Computed values

Compound & Symmetry & Case & expt. & Functional & Remark & Result \\
\hline
MgY$_2$Se$_3$(100) surface & I4/mmm & slab thickness = 7.9 Å & - & LDA & - & electronic density of states near the Fermi level (within about 0.2 eV) 0.535 states/eV per atom \\
LaCuIrGe2 & I-4m2 & - & - & HSE & - & electronic density of states near the Fermi level (within about 0.2 eV) 0.426 states/eV per atom \\
V2MoCo & Fm-3m & neutral Mo vacancy, 32-atom cell, from the pure elements & - & GGA-PBEsol & - & ΔE$_f$ 1.8 eV \\
Ca$_2$CdAs$_2$ & Cmc2$_1$ & neutral As-site vacancy (6-fold site), calculated in a cell of 30 atoms & undoped Ca2CdAs2 (Cmc21): band gap = 1.0 eV (UV/vis absorption) & HSE & - & computed max. energy gap near E$_F$ 1.146 eV; computed energy gap between occupied and unoccupied states 0.000 eV \\
AgSnBi & F$\bar{4}$3m & neutral interstitial Sn, calculated in a cell of 24 atoms & - & SCAN & - & electronic density of states near the Fermi level (within about 0.4 eV) 0.353 states/eV per atom \\
Si2Se & Cmcm & - & - & r2SCAN+rVV10 & - & enthalpy of formation -0.2 eV/atom \\
BaZnIn$_6$ & P4/mmm & neutral In-site vacancy (next to 5 In), 32-atom supercell, referenced to the pure elements & - & r²SCAN & - & ΔE$_f$ 0.4 eV \\
Ti4AuZn & P4/mmm & (110) surface, 6.4 Å film & - & GGA-PBEsol & - & computed bandgap 0.0 eV \\
AlB$_2$P$_3$ & Pmm2 & neutral Al-site vacancy, 48-atom supercell, referenced to the pure elements & - & HSE & doubtful: it includes the strain energy of another functional's geometry & ΔE$_f$ 2.8 eV \\
InSbO$_3$ & R$\bar{3}$ & 2D sheet, 1L nanosheet & - & HSEsol & - & ionization potential 6.3 eV \\
Pd4Al7Co & Amm2 & middle pair & - & r²SCAN & - & d$_{min}$(Co–Co) 4.111 Å \\
Sn2GeSi3N8 & C2/m & Al substituting for Si (6-fold site), 1 in 6 & - & r2SCAN+D3(BJ) & doubtful: the moment doesn't fit the electron count, so bands are partly filled on this k-mesh & computed max. energy gap near E$_F$ 1.520 eV; computed energy gap between occupied and unoccupied states 0.000 eV \\
Mg$_6$InGa$_5$(010) surface & C2/m & slab thickness = 12.9 Å & - & GGA-PBEsol & doubtful & electronic density of states near the Fermi level (within about 0.2 eV) 0.396 states/eV per atom \\
SrMg$_2$Pt(001) surface & Cmcm & slab thickness = 8.1 Å & - & r²SCAN & - & surface energy per unit area 0.8 J/m2 \\
CaZn$_2$GaSi(100) surface & I$\bar{4}$m2 & slab thickness = 6.0 Å & - & GGA-PBEsol & - & computed bandgap 0.0 eV \\
ordered Sc$_{0.2}$In$_{0.4}$Al$_{0.4}$N & Cm & - & - & r²SCAN & - & length of lattice vector a 10.28 Å; lattice constant b 3.127 Å; lattice parameter c 7.684 Å \\
LiFeSn$_2$O$_6$ & C2/c & - & - & HLE16 & not the ground state & largest atomic spin magnetic moment 3.957 μ_B \\
Na2TiTeO6 & R-3 & (11-20) surface, 5.4 Å film & - & N12 & - & E$_{vac}$ − E$_{CBM}$ 3.4 eV \\
CaNi$_4$O$_8$ & R$\bar{3}$m & Sb-for-Ni substitution (site 1 of 2), dopant: Sb, 25% & - & GGA-PBEsol & - & length of lattice vector a 5.860 Å; lattice parameter c 16.23 Å; doped-site bond distance d$_{avg}$, averaged over the 6 nearest neighbours 2.004 Å; ΔV$_{atom}$/V$_{atom}$ 5.814 % \\
TiTaCu$_2$Ge$_4$ & P4mm & neutral antisite Ta on the Cu sublattice, calculated in a cell of 32 atoms & - & LDA & - & electronic density of states near the Fermi level (within about 0.4 eV) 0.331 states/eV per atom \\
MnTiF$_6$(001) surface & Fm$\bar{3}$m & slab thickness = 15.8 Å & - & WC & - & E$_{vac}$ − E$_{CBM}$ 5.1 eV \\
In5NP3As & Cm & (010) surface, 8.1 Å film & - & r²SCAN & - & ionization potential 5.4 eV \\
ordered In$_{0.5}$Ga$_{0.5}$S$_{0.25}$Te$_{0.75}$(11$\bar{2}$0) surface & R3m & slab thickness = 8.3 Å & - & GGA-PBEsol & - & WF 4.4 eV \\
LaPdTl & P31m & neutral N interstitial, 27-atom cell & - & r²SCAN & - & maximum atomic displacement in the host lattice 0.273 Å \\